Compound	Space group	measured	Method	Result
Mg2Ag5In3	C2/m	-	r²SCAN	D(E<sub>F</sub>) 0.28 per eV per atom
ThSrNa<sub>2</sub>Cl<sub>8</sub>	P2/m	-	r²SCAN+rVV10	effective mass m<sub>n</sub>* for electrons 9° away from the a axis 37 m₀
Au<sub>4</sub>Mg<sub>3</sub>Ca	P4/mmm	-	r²SCAN	ΔH<sub>f</sub> -0.63 eV per atom
Zn<sub>3</sub>PtLa<sub>3</sub>	Imm2	-	r²SCAN	electronic density of states N(E<sub>F</sub>) with SO coupling 0.86 per eV per atom; binding energy per atom relative to free atoms (SOC included) 3.60 eV per atom
Hg<sub>2</sub>Cs<sub>3</sub>Br<sub>5</sub>Cl<sub>2</sub>	I4/mmm	-	r²SCAN+rVV10	Bader volume averaged over Cs sites 39.5 Å³; Bader volume averaged over Hg sites 20.2 Å³; Bader volume averaged over Br sites 35.3 Å³; Bader volume averaged over Cl sites 38.2 Å³
PdCaP<sub>2</sub>O<sub>7</sub>	Imma	-	r²SCAN shifted to the HSE06 gap	RI (long-wavelength limit) 1.80; high-frequency dielectric constant ε<sub>∞</sub> 3.23; optical constant n at 589 nm 1.83; long-wavelength birefringence 0.095; birefringence (λ = 589 nm) 0.109; direct absorption edge (α = 1 μm⁻¹) 4.65 eV
Fe<sub>12</sub>Ti	I4/mmm	-	r²SCAN	ΔH<sub>f</sub> 0.06 eV per atom
AuCu<sub>14</sub>Pt	Amm2	-	r²SCAN	occupation n_5d per Pt atom 9.2; centre of gravity of the occupied Pt 5d states with respect to the Fermi energy -3.45 eV; occupation n_3d per Cu atom 9.8; centre of gravity of the occupied Cu 3d states with respect to the Fermi energy -2.83 eV; occupation n_5d per Au atom 9.7; centre of gravity of the occupied Au 5d states with respect to the Fermi energy -5.36 eV
OsK<sub>2</sub>Cl<sub>4</sub>F<sub>2</sub>	I4/mmm	-	r²SCAN+rVV10	largest sphere-integrated spin magnetic moment 0.94 μ_B
La2SF4	R-3m	-	r²SCAN	linear pressure coefficient of E<sub>g</sub> 48.1 meV/GPa; theoretical volumetric deformation potential of the energy gap -4.93 eV; theoretical dE_g^dir/d ln V -4.93 eV; bulk modulus (K) 103 GPa
cubic antiperovskite BiSr<sub>3</sub>N	-	-	r²SCAN+rVV10	nearest-neighbour bond length d(Sr–N) 2.60 Å; nearest-neighbour bond length d(Sr–Bi) 3.68 Å
perovskite CuSeO3	Pnma	CuSeO3 (monoclinic, P21/c): ordered moment = 0.46 μB (for Cu, 1.5 K, neutron diffraction)	HSE06	magnitude of the largest Cu magnetic moment within atomic spheres 0.75 μ_B; magnitude of the largest O magnetic moment within atomic spheres 0.10 μ_B
InZn<sub>8</sub>Mg<sub>3</sub>	P3m1	-	r²SCAN	ε′(633 nm) -35; imaginary part of the dielectric function at 633 nm 34
CaIrSi2	Cmcm	-	r²SCAN	unscreened Drude plasma frequency ħω_p 5.31 eV; smallest eigenvalue of the unscreened plasma frequency tensor 3.83 eV; lowest plasmon energy ħω_pl 17.44 eV; localized surface plasmon resonance quality factor −ε<sub>1</sub>/ε<sub>2</sub> at 633 nm 0.34; solar absorptivity of the opaque material 42 %; visible light transmittance of a 10 nm film 42 %
C₇H₃BaNO₄	C2/c	-	r²SCAN+rVV10	magnitude of C<sub>Q</sub>(N) 4.58 MHz; highest zero-field quadrupole resonance frequency of the N nuclei 3.79 MHz
SnY<sub>4</sub>SbTe<sub>2</sub>	P2/m	-	r²SCAN+rVV10	average imaginary part of the interband relative permittivity (800–2500 nm) 4.4
K<sub>2</sub>VF<sub>5</sub>·H<sub>2</sub>O	C2/c	-	r²SCAN+U shifted to the HSE06 gap	RI (long-wavelength limit) 1.44; high-frequency dielectric constant ε<sub>∞</sub> 2.07; optical constant n at 589 nm 1.45; long-wavelength birefringence 0.045; birefringence (λ = 589 nm) 0.047; Abbe number (ν<sub>d</sub>) 79
Hf2TaCo	P4/mmm	-	r²SCAN	ε<sub>2</sub> at 3 eV excluding the intraband (Drude) term 16; ε<sub>2</sub> at 5 eV excluding the intraband (Drude) term 11
MgNa<sub>4</sub>Ge<sub>2</sub>Se<sub>6</sub>	C2	-	r²SCAN	Pugh's ratio B/G 1.52; compressional wave velocity 3.82 km s⁻¹; transverse sound velocity 2.26 km s⁻¹; average elastic wave velocity v<sub>m</sub> 2.51 km s⁻¹; Debye temperature 258 K; κ<sub>min</sub> 0.55 W/(m K)
SrTaAsO6	P312	-	r²SCAN	hole effective mass in the ab plane 12 m₀; hole effective mass along the c axis 5.2 m₀
GaPt<sub>2</sub>Zr<sub>2</sub>Sb	I-42d	-	r²SCAN	electron band mass 1.00 m₀
Sn<sub>6</sub>Rh<sub>6</sub>Ca	Immm	-	r²SCAN	average imaginary part of the interband relative permittivity (800–2500 nm) 21
Ti<sub>3</sub>Zr<sub>3</sub>GeSi<sub>2</sub>	P-62m	-	r²SCAN	nearest-neighbour bond length d(Ti–Ge) 2.57 Å; nearest-neighbour bond length d(Ti–Si) 2.68 Å; nearest-neighbour bond length d(Zr–Si) 2.83 Å
C<sub>16</sub>H<sub>14</sub>Cu<sub>2</sub>I<sub>2</sub>S<sub>2</sub>	P-1	-	r²SCAN+rVV10	volume per atom 12.5 Å3/atom